[HSE06@PBE] Mo2S3Se (space group P3m1, no. 156), neutral sulfur-on-selenium antisite defect (SSe), 24-atom simulation cell: calculated max. energy gap near E_F = 1.244 eV, calculated E_gap (HOMO-LUMO) = 1.244 eV [experiment: Mo2S3Se (alloy, P63/mmc): optical gap = 1.79 eV (1 layer, photoluminescence)]
[PBE+D3] Ga2AlInO6 (space group R3, no. 146), neutral aluminum-on-indium antisite defect (AlIn), 40-atom simulation cell: calculated max. energy gap near E_F = 2.700 eV, calculated E_gap (HOMO-LUMO) = 2.700 eV
[HSE06@PBE] Mg2ZnO3 (space group I4/mmm, no. 139), neutral missing oxygen atom (VO) (next to 5 Mg and 1 Zn), 30-atom supercell at +0.75% (001) epitaxial strain: calculated max. energy gap near E_F = 3.161 eV, calculated E_gap (HOMO-LUMO) = 3.161 eV
[HSE06] Mg2Zn2SeTe3 (space group Pm, no. 6), +2% biaxial strain in the (001) plane (hexagonal {0001}): calculated max. energy gap near E_F = 1.673 eV, calculated E_gap (HOMO-LUMO) = 1.673 eV
[HSE06] YAlN2 (space group P3m1, no. 156): calculated max. energy gap near E_F = 1.294 eV, calculated E_gap (HOMO-LUMO) = 1.294 eV
[LDA] Al13Ge2P12As3 (space group Cm), close pair: calculated max. energy gap near E_F = 0.876 eV, calculated E_gap (HOMO-LUMO) = 0.000 eV
[LDA] Hg6Si2O7 (space group C2/m): calculated max. energy gap near E_F = 1.437 eV, calculated E_gap (HOMO-LUMO) = 1.437 eV
[PBE] rock salt barium sulfide (space group Fm-3m, no. 225), neutral lithium interstitial defect (Li_i), 32-atom simulation cell: calculated max. energy gap near E_F = 2.190 eV, calculated E_gap (HOMO-LUMO) = 0.000 eV [experiment: undoped BaS (rock salt, Fm-3m): band gap = 3.8 eV (indirect)]
[LDA] ScAl3N4 (space group Pm-3m): calculated max. energy gap near E_F = 1.958 eV, calculated E_gap (HOMO-LUMO) = 1.958 eV
[PBEsol] In5P3As2 (space group Cm, no. 8), neutral missing phosphorus atom (VP) (site 2 of 2), 30-atom simulation cell (remark: doubtful): calculated max. energy gap near E_F = 0.239 eV [experiment: In5P3As2 (alloy, F-43m): band gap = 0.93 eV (film, 4 K, photoluminescence)]
[HSE06@PBE] rock salt silver chloride, cesium substitutional on silver (CsAg), site fraction 1/16: calculated max. energy gap near E_F = 2.316 eV, calculated E_gap (HOMO-LUMO) = 2.316 eV [experiment: undoped AgCl (Fm-3m): band gap = 3.0 eV]
[PBEsol0] rutile germania, neutral missing oxygen atom (VO), 48-atom simulation cell: calculated max. energy gap near E_F = 3.566 eV, calculated E_gap (HOMO-LUMO) = 3.566 eV [experiment: undoped GeO2 (rutile, P42/mnm): band gap = 4.68 eV (10 K, optical absorption)]
[PBEsol0] Hf2TiVO8 (space group Pm, no. 6) (remark: doubtful): calculated max. energy gap near E_F = 3.455 eV
[PBE] TiSiO4 (space group Cmmm), neutral Si vacancy, 24-atom cell: calculated max. energy gap near E_F = 1.261 eV, calculated E_gap (HOMO-LUMO) = 0.000 eV
[PBE0@PBE] 2H-tungsten disulfide (space group P63/mmc, no. 194) (remark: doubtful: the step to a band edge, which was taken from another method's bands, may not hold here): calculated max. energy gap near E_F = 2.185 eV, calculated E_gap (HOMO-LUMO) = 2.185 eV [experiment: band gap = 1.35 eV (layer-type)]
[PBE0@PBE] SiGe5N8 (space group Pm), C substituting for N (site 1 of 8), 1 in 16: calculated max. energy gap near E_F = 2.599 eV, calculated E_gap (HOMO-LUMO) = 2.599 eV, net spin magnetic moment per cell = 1 μ_B, max. atomic spin moment m_s = 0.241 μ_B
[PBEsol] Zn4S3Se (space group P3m1, no. 156), neutral missing sulfur atom (VS) (site 1 of 3), 32-atom simulation cell: calculated max. energy gap near E_F = 1.265 eV, calculated E_gap (HOMO-LUMO) = 1.265 eV
[PBEsol] HfZr3O8 (space group P-4m2, no. 115), niobium substitutional on zirconium (NbZr) (site 2 of 2), site fraction 1/12: calculated max. energy gap near E_F = 3.445 eV, calculated E_gap (HOMO-LUMO) = 0.000 eV
[LDA] aluminium chloride (AlCl3), ultrathin sheet: calculated max. energy gap near E_F = 5.344 eV, calculated E_gap (HOMO-LUMO) = 5.344 eV
[r2SCAN+D3(BJ)] InScZnO4 (space group R3m, no. 160), neutral missing zinc atom (VZn), 49-atom simulation cell: calculated max. energy gap near E_F = 2.347 eV, calculated E_gap (HOMO-LUMO) = 0.000 eV
[r2SCAN] Y3ScIn4Al4N12 (space group P3m1): calculated max. energy gap near E_F = 1.972 eV, calculated E_gap (HOMO-LUMO) = 1.972 eV
[HSE06@PBE] GeSnO4 (space group Cmmm, no. 65), neutral germanium-on-tin antisite defect (GeSn), 24-atom simulation cell: calculated max. energy gap near E_F = 2.545 eV, calculated E_gap (HOMO-LUMO) = 2.545 eV
[HSE06] bismuth(III) selenide (Bi2Se3), antimony substitutional on selenium (SbSe) (3-fold site) in a sheet, 8.33% Sb substitution: calculated max. energy gap near E_F = 0.954 eV, calculated E_gap (HOMO-LUMO) = 0.000 eV, net spin magnetic moment per cell = 1 μ_B, max. atomic spin moment m_s = 0.153 μ_B
[LDA] MgSiO3 (space group C2/m), N substituting for O (site 2 of 3), 1 in 18: calculated max. energy gap near E_F = 3.653 eV, calculated E_gap (HOMO-LUMO) = 0.233 eV [experiment: undoped MgSiO3 (enstatite, Pbca): band gap = 8.8 eV (300 K, normal-incidence specular reflectance)]